[rSCAN] CuZr2N (space group R3m) (remark: doubtful: it includes the strain energy of another functional's geometry): ΔE_f = -0.9 eV/atom
[RS-DDH] Al4P3As (space group R3m, no. 160), biaxial ε_∥ = -1.5%, (0001) plane: calculated minimum vertical band gap = 3.004 eV
[DD-r2SCANH] RbAuSe2 (space group P4/mbm): calculated band gap E_g = 2.0 eV
[SevenNet-l3i5 (machine-learned potential)] zircon-type HfSiO4, uniaxial strain ε = +0.5% along [001]: volume per atom = 11 A^3/atom; vs measured: unstrained HfSiO4 (I41/amd): volume 10.73 Å³/atom (diffraction)
[HSEsol] HfCu3S4 (space group P-43m): volume per atom = 21 A^3/atom
[DFT-PBEsol] Sr4PbTe3Se2 (space group Cm, no. 8) (remark: doubtful): electron band mass = 0.39 m_0
[DFT-PBEsol] Nb2Ru (space group P-3m1): ΔE_f = -0.2 eV/atom
[DFT (LDA)] FeNi3 (space group I4/mmm, no. 139), at the lattice parameters of FePd3: magnetic moment per atom = 1.2 μ_B/atom; vs measured: unstrained FeNi3 (Cu3Au type, Pm-3m): saturation moment per atom 1.2 μB (ordered, approximate)
[rVV10] AsPO2F6 (space group P-1, no. 2), pressure: 4 GPa (remark: without LO-TO splitting): top zone-centre optical mode = 1130 cm^-1
[Stillinger-Weber (force field)] Cd4HgSTe4 (space group R3m, no. 160): wavenumber of the lowest-lying optical phonon at the Brillouin zone centre (negative if imaginary) = 28.99 cm^-1
[WC] NbRuIrCo (space group Pmmm, no. 47), biaxial ε_∥ = +0.8%, (001) plane: calculated band gap E_g = 0.0 eV
[DFT-PBEsol] Mg3CuAl3Si2 (space group P-62m): average DOS within approximately ±0.2 eV of the Fermi level = 0.303 states/eV per atom, modulus of rigidity (Hill average) = 46.32 GPa, Hill Young's modulus E_H = 116.4 GPa, C11 = 148.0 GPa, C12 = 52.29 GPa, C13 = 44.57 GPa
[PET-OMAD-S (machine-learned potential)] Ti3TaIr2 (space group Cmmm, no. 65): compression modulus = 196 GPa
[DFT-r2SCAN] YLu3S8 (space group P1, no. 1): transverse sound velocity v_t of the polycrystalline aggregate = 2.577 km/s, θ_D from elastic constants = 306.1 K
[r2SCAN+D4] MgZnSSe (space group P-4m2, no. 115), (001) biaxial strain, ε_∥ = +3%, ε_⊥ = 0: strain energy = 16.22 meV atom⁻¹, average in-plane normal stress (+ tensile, − compressive) = 3.620 GPa
[optB88-vdW] MgCdPd3Si (space group R3m, no. 160): volume per atom = 17 A^3/atom
[MS2] Sr3OTe2 (space group P-3m1) (remark: doubtful: it includes the strain energy of another functional's geometry): ΔE_f = -1.9 eV/atom
[r2SCAN+D3(BJ)] BiRhI6 (space group C2): crystal density = 5.741 g/cm^3, average nearest-neighbour interatomic distance = 2.743 Å, cell length a = 7.308 Å, unit-cell parameter b = 12.66 Å, c-axis lattice parameter = 7.116 Å, β (conventional cell) = 109.4 degrees
[DFT-HSE06] La6N4SO (space group C2/m): volume per atom = 19 A^3/atom
[DFT-HSE06] CrB-type YCo: average DOS within approximately ±0.4 eV of the Fermi level = 0.525 states/eV per atom, spin polarization near the Fermi level = -15.37 %, maximum zone-centre phonon frequency ω_max of the modelled cell = 346.5 cm^-1, maximum local spin moment = 1.701 μ_B
[rMS-RPBEl] InNbO4 (space group Pnc2, no. 30), biaxial ε_∥ = +1.2%, (001) plane: volume per atom = 13 A^3/atom; vs measured: unstrained InNbO4 (P2/c): volume 11.96 Å³/atom (diffraction)
[r2SCAN-L] ZrVAg (space group P4/nmm, no. 129), pressure: 2.5 GPa: average DOS within approximately ±0.2 eV of the Fermi level = 0.845 states/eV per atom
[DFT-PBEsol] MnNi3Ga2 (space group P-3m1, no. 164): compression modulus = 177 GPa
[r2SCAN+SOC] In2Al3As5 (space group I-4m2, no. 119), pressure: 3 GPa: volume per atom = 24 A^3/atom